Computed values

Within HISS, orthorhombic In<sub>5</sub>As<sub>2</sub>Sb<sub>3</sub> [Imm2] is found to have a calculated band gap of 0.38 eV. As measured, InAs0.4Sb0.6 (alloy, F-43m) has an optical gap of 0.1 eV (298 K, approximate composition of gap minimum; may be raised by Moss-Burstein shift, optical absorption).

Within MACE-MPA-0 (machine-learned potential), a (100)-oriented surface of monoclinic Cu<sub>2</sub>Ge<sub>3</sub>O<sub>8</sub> [C2/m] (14.4 Å thick film) (remark: not the ground state) is found to have an E<sub>surf</sub> of 0.42 J/m2.

orthorhombic HfZr<sub>2</sub>PtAu<sub>2</sub>Al<sub>3</sub> [Amm2] was studied in SevenNet-0 (machine-learned potential), where its Voigt–Reuss–Hill shear modulus equals 20.47 GPa, its E<sub>Hill</sub> equals 58.38 GPa and its Poisson's ratio (Voigt–Reuss–Hill average) equals 0.426.

Within r2SCAN, monoclinic In<sub>3</sub>Ga<sub>5</sub>P<sub>4</sub>As<sub>4</sub> [Cm] is found to have a cell volume per atom of 23.5 Å³ per atom.

A substitutional Al impurity at the Ni site (Al<sub>Ni</sub>) (9-fold site) in trigonal GdNiZn [P31m] (on 1 of 9 sublattice sites) was studied in PET-OMat-S (machine-learned potential), where its substitutional energy equals 0.60 eV.

Within PBEsol, the (100) surface of tetragonal CeAu4Zn2 [I4/mmm] (d_slab = 6.9 Å) is found to have a net spin moment of 0.13 μB per atom.

A neutral Ag-on-Mg antisite (Ag<sub>Mg</sub>) in triclinic Mg<sub>2</sub>Sc<sub>3</sub>Ag<sub>3</sub> [P-1] (vs. pure elements, 32 atoms/cell) was studied in HSE06 (remark: doubtful: it includes the strain energy of another functional's geometry), where its formation energy equals -0.25 eV.

Within PBEsol, Ti4Ni4Ge3Si5 [Pm] is found to have a density of states within about 0.4 eV of the Fermi energy of 0.656 states/eV per atom.

A neutral Cu vacancy in ZrCuAl2 [P4/mmm] (32-atom cell) was studied in r2SCAN, where its average outward relaxation of the first-neighbor shell around the defect equals 0.020 angstrom and its greatest distance moved by any host atom equals 0.053 angstrom.

Within HISS, a (100)-oriented surface of tetragonal BaAu<sub>2</sub>GaAl [P4/nmm] (4.6 Å thick film) is found to have a work function φ of 3.32 eV.

Within vdW-DF2, the (11-20) surface of SrAuP [P-6m2] (10.6 Å film) (remark: doubtful: it includes the strain energy of another functional's geometry) is found to have an E<sub>surf</sub> of 0.80 J/m2.

A (10-10)-oriented surface of rhombohedral Sr<sub>2</sub>NH [R-3m] (6.5 Å thick film) was studied in WC, where its work function φ equals 1.85 eV.

A (10-10)-oriented surface of hexagonal Nb<sub>2</sub>Cu<sub>3</sub>Al [P6<sub>3</sub>/mmc] (4.3 Å thick film) was studied in PBEsol (remark: doubtful), where its density of states within about 0.2 eV of the Fermi energy equals 0.763 states/eV per atom.

A neutral Cu-site vacancy (V<sub>Cu</sub>) (site 2 of 2) in hexagonal NbCu<sub>2</sub> [P6<sub>3</sub>/mmc] (36-atom host supercell) was studied in HSE06, where its density of states within about 0.4 eV of the Fermi energy equals 0.839 states/eV per atom.

Within DSH, monoclinic Mg<sub>3</sub>Zn<sub>4</sub>O<sub>7</sub> [C2] is found to have a calculated largest spacing between adjacent energy levels near the Fermi level of 5.109 eV and a calculated electronic gap between occupied and empty levels of 5.109 eV.

Within r2SCAN, a substitutional Au impurity at the Rh site (Au<sub>Rh</sub>) (site 1 of 3) in orthorhombic Sr<sub>2</sub>Rh<sub>4</sub>CuSb<sub>3</sub> [C222] (on 1 of 12 sublattice sites) (remark: doubtful: it relaxed to a cell whose proportions differ from the given one's by over 8%) is found to have a substitutional energy of 0.90 eV.

half-Heusler HfRhAs [F-43m] was studied in PBEsol, where its longitudinal wave velocity of the polycrystalline aggregate equals 4.791 km s⁻¹, its polycrystalline shear wave velocity equals 2.367 km s⁻¹ and its θ<sub>D</sub> from elastic constants equals 301.6 K.

Within PBEsol, a (11-20)-oriented surface of delafossite ScAgO<sub>2</sub> (6.4 Å thick film) is found to have a calculated band gap of 2.19 eV. When bulk ScAgO2 (R-3m) is measured, the optical gap is 3.8 eV (powder, diffuse reflectance).

The (001) surface of HfNb2Mo8 [C2/m] (20.6 Å film) was studied in HSE06, where its work function φ equals 3.65 eV.

monoclinic Sr<sub>2</sub>HfPbO<sub>6</sub> [P2<sub>1</sub>/c] was studied in PBEsol, where its cell volume per atom equals 14.0 Å³ per atom.

The (010) surface of YScMn2CSi2 [Cm] (3.7 Å film) was studied in HSE06, where its net spin moment equals 1.16 μB per atom.

A substitutional Te impurity at the As site (Te<sub>As</sub>) (site 1 of 3) in monoclinic In<sub>2</sub>Ga<sub>4</sub>As<sub>5</sub>Sb [C2] (on 1 of 10 sublattice sites) was studied in r2SCAN (remark: doubtful), where its substitutional energy equals 0.70 eV.

orthorhombic Nb<sub>5</sub>Ge [Cmmm] was studied in PBEsol, where its enthalpy of formation equals -0.19 eV/atom.

A two-dimensional crystal of monoclinic InGa<sub>5</sub>Te<sub>4</sub>S<sub>2</sub> [Cm] (2 monolayers) was studied in rVV10, where its electron band mass equals 0.30 m₀.

Within r2SCAN, the neutral N interstitial (N<sub>i</sub>) in tetragonal La<sub>5</sub>Ag<sub>2</sub>Sb [I4/mcm] (32-atom host supercell) is found to have a greatest distance moved by any host atom of 0.166 angstrom.

Within SCAN+rVV10, orthorhombic Ti<sub>6</sub>Ag<sub>5</sub>Au<sub>3</sub> [Amm2] is found to have a density of states within about 0.4 eV of the Fermi energy of 0.529 states/eV per atom, an electron spin polarization in an energy window around E<sub>F</sub> of 11.98 % and a largest on-site spin moment of 0.493 μB.

A substitutional Mg impurity at the Al site (Mg<sub>Al</sub>) in A15 Nb<sub>3</sub>Al (on 1 of 16 sublattice sites) was studied in HSE06, where its density of states within about 0.4 eV of the Fermi energy equals 0.883 states/eV per atom.

Within PBEsol, a (001)-oriented surface of marcasite-type RuN<sub>2</sub> (5.3 Å thick film) is found to have an E<sub>surf</sub> of 1.71 J/m2.

Within HSEsol, rhombohedral InGeTe<sub>3</sub> [R-3] (remark: doubtful) is found to have a hole effective mass (harmonic mean over directions) of 0.571 m₀.

Within r2SCAN, a neutral Si-site vacancy (V<sub>Si</sub>) (next to 3 Rh, 1 Si and 5 Y) in monoclinic Y<sub>2</sub>RhSi<sub>2</sub> [C2/m] (30-atom host supercell) is found to have an average outward relaxation of the first-neighbor shell around the defect of 0.034 angstrom and a greatest distance moved by any host atom of 0.365 angstrom.

A (100)-oriented surface of monoclinic CaZn<sub>3</sub>Ge<sub>2</sub> [C2/m] (7.2 Å thick film) was studied in PBEsol, where its work function φ equals 3.83 eV.

Within SevenNet-l3i5 (machine-learned potential), tetragonal NbMo<sub>2</sub> [I4/mmm] is found to have an enthalpy of formation of -0.11 eV/atom.